Compound  Symmetry  System  Functional  Remark  Calculated electronic band gap [eV]  observed
ZrB12  No. 225  -  SCAN+rVV10  -  0.00  band gap = 0 eV (a metal, no gap)
BaSi7P10  No. 1  -0.8% biaxial strain in the (001) plane  GGA-PBEsol  -  0.50  -
Co2CrGaO6  No. 146  -  HSE03  -  2.51  -
CrMnAs2  No. 31  +1% biaxial strain in the (100) plane  HSEsol  doubtful: it relaxed to a cell whose proportions differ from the given one's by over 8%  0.00  -
MgGaF5  No. 2  -  HSE06 hybrid DFT  -  6.83  -
kesterite-type Cu2ZnSnSe4  -  -  GGA-PBEsol  -  0.00  band gap = 1.0 eV (tetragonal)
SrBi2O4  No. 12  -  HSE03  -  3.47  -
MoWGe2Si2  C2/m  at 2.5 GPa  GGA-PBEsol  -  0.00  -
LiYbTe2  No. 227  -  GGA-PBEsol  doubtful: two programs disagree under PBEsol; 4f levels left out  0.80  -
HfZr2CoNi2Al3  No. 38  -1% biaxial strain in the (001) plane  HSE06 hybrid DFT  -  0.00  -
Bi12TiO20  I23  -  HSE06 hybrid DFT  -  3.61  optical gap = 2.9 eV (sillenite, approximate absorption edge)
YScCu2Te4  No. 10  -  GW (G0W0 from HSE06)  -  0.99  -
Ta2Nb4As3Bi3  Cm  -  HSE06 hybrid DFT  -  0.00  -
C6H6TlIO2  P-1  on the lattice of C6H6AlIO2  HSE06+D3  -  3.83  -
KNbO3  No. 221  +0.5% uniaxial strain along [001]  HISS  -  3.52  -
Lu2SSe2  No. 71  -  HSE06 hybrid DFT  -  1.79  -
TiMo2SSe5  No. 156  -  SCAN+rVV10  -  0.00  -
B2 TiPd  -  -  HSE06 hybrid DFT  -  0.00  -
Ba2BiBr  No. 166  -  GGA-PBEsol  -  0.68  -
TaCo  Immm  -  HISS  -  0.00  -
open-framework Si (Si24)  -  +0.8% uniaxial strain along [001]  HSE06 hybrid DFT  -  1.07  unstrained Si (Si24, orthorhombic, Cmcm): band gap = 1.3 eV (direct, approximate value)
Ge2SeTe  -  sheet, +1.5% uniaxial strain along a shortest lattice vector  HSE06 hybrid DFT  -  0.91  -
WC-type ZrTe  -  -1.5% uniaxial strain along [1-100]  HSE06 hybrid DFT  -  0.00  -
Ge3Si4C3  No. 8  at 12 GPa  HSE06 hybrid DFT  -  0.00  -